First-principles data

- hexagonal Y2O3 (space group No. 164), (11-20) in-plane biaxial strain of +1%: MACE-MPA-0 (machine-learned potential) volume 14 Å³/atom; vs experiment: unstrained Y2O3 (Ia-3): volume = 14.87 Å³/atom (diffraction)
- MgZnO2 (space group No. 156), (0001) in-plane biaxial strain of +1.6%: rigid-ion Morse (force field) volume 12 Å³/atom
- 27R-SiC (space group R3m): PET-OMat-S (machine-learned potential) volume 10 Å³/atom; vs experiment: volume = 10.34 Å³/atom (27-layer polytype, diffraction)
- Pb2HfZrO6 (space group No. 123): SevenNet-l3i5 (machine-learned potential) volume 15 Å³/atom
- HfSSe (space group C2/m), at 1.5 GPa: rev-vdW-DF2 volume 23 Å³/atom
- Mg2Hg2STe3 (space group Pmm2): r2SCAN meta-GGA volume 32 Å³/atom
- Sn3Ge3As8 (space group No. 146), -2% uniaxial strain parallel to [0001]: DFT (PBE) volume 26 Å³/atom
- BeLa2As2Te (space group No. 187): DFT (PBEsol) volume 33 Å³/atom
- beta-tridymite SiO2 (space group No. 194): DFT (PBE) volume 17 Å³/atom; vs experiment: volume = 15.23 Å³/atom (diffraction)
- rock-salt HfC (space group No. 225): SCAN volume 12 Å³/atom
- NbCd (space group No. 51): DFT (PBEsol) volume 18 Å³/atom
- GaSc3N4 (space group No. 25): MACE-MPA-0 (machine-learned potential) volume 13 Å³/atom